First-principles data

compound & symmetry & case & theory & remark & calculated energy band gap [eV] & measured \\
\hline
As$_{4}$NiPdSr$_{2}$ & Amm2, orthorhombic & (010) surface plane, thickness t = 11.1 Å & HSE06 hybrid DFT & - & 0.00 & - \\
Nb$_{2}$O$_{6}$Y & C2/m, monoclinic & - & HSE06 hybrid DFT & - & 0.00 & - \\
AsGa$_{5}$N$_{2}$P$_{2}$ & Imm2, orthorhombic & (100) surface plane, thickness t = 3.6 Å & HSE06 hybrid DFT & - & 1.31 & - \\
O$_{6}$SnV$_{2}$ & P$\bar{3}$1m, trigonal & (11$\bar{2}$0) surface plane, thickness t = 7.3 Å & HSE06 hybrid DFT & - & 1.98 & - \\
BCoCr & Fmmm, orthorhombic & (110) surface plane, thickness t = 3.5 Å & r2SCAN meta-GGA & doubtful & 0.00 & - \\
GaSeZr & P4/nmm, tetragonal & (100) surface plane, thickness t = 5.5 Å & DFT-LDA & - & 0.00 & - \\
MoNb$_{2}$V & Fm$\bar{3}$m, cubic & (110) surface plane, thickness t = 6.7 Å & BLYP & - & 0.00 & - \\
HfS2 & Cmc21 & - & HSE06+D3(BJ) & - & 1.92 & HfS2 (P-3m1): band gap = 2.06 eV (20 K, transmittance and thermoreflectance) \\
LaS$_{3}$Yb & Cmcm, orthorhombic & - & HSEsol & 4f levels left out & 1.46 & LaS3Yb (Pnma): band gap = 1.6 eV (diffuse reflectance) \\
Ag4TeSe5 & I4/m & (110) surface, 6.2 Å film & HSE06 hybrid DFT & - & 0.00 & - \\
AsIn$_{5}$P$_{2}$Sb$_{2}$ & Imm2, orthorhombic & - & DFT-LDA & - & 0.00 & - \\
CaIrP & I41md & - & r2SCAN+SOC & - & 0.00 & - \\
Ag$_{2}$La$_{2}$SiSn & P3m1, trigonal & - & HSE06 hybrid DFT & - & 0.00 & - \\
Ge$_{5}$PbSe$_{6}$ & P$\bar{6}$2m, hexagonal & - & HSE12s & - & 0.00 & - \\
AuBi$_{2}$In$_{6}$ & P2/m, monoclinic & (110) surface plane, thickness t = 7.6 Å & r2SCAN meta-GGA & - & 0.00 & - \\
AuLaSSrTe$_{2}$ & Cmcm, orthorhombic & - & HISS+SOC & - & 1.53 & - \\
C$_{6}$FeN$_{6}$Sn$_{2}$ & P$\bar{3}$, trigonal & two-dimensional structure, 2-layer-thick film & HSE12s+SOC & - & 5.05 & - \\
ClSbSe & P6$_{3}$mc, hexagonal & two-dimensional structure, 1 monolayer & evGW0@r2SCAN & - & 2.72 & - \\
SeSiY$_{2}$ & R$\bar{3}$m, rhombohedral & (10$\bar{1}$0) surface plane, thickness t = 3.5 Å & GGA-PBEsol & - & 0.00 & - \\
MnNi2Ga3 & P4/mmm & (110) surface, 7.7 Å film & HSE06 hybrid DFT & - & 0.00 & - \\
Fe$_{2}$PdPt & P4/mmm, tetragonal & (110) surface plane, thickness t = 5.7 Å & HSE06 hybrid DFT & - & 0.00 & - \\
As$_{2}$Li$_{4}$Sr & R$\bar{3}$m, rhombohedral & (11$\bar{2}$0) surface plane, thickness t = 4.4 Å & HSE06 hybrid DFT & - & 1.20 & - \\
Bi$_{3}$Ni & Pnma, orthorhombic & - & HSE06 hybrid DFT & - & 0.00 & band gap = 0 eV (a metal, no gap) \\
Pd$_{7}$Ti$_{3}$ & C2/m, monoclinic & (100) surface plane, thickness t = 20.6 Å & r2SCAN+SOC & - & 0.00 & - \\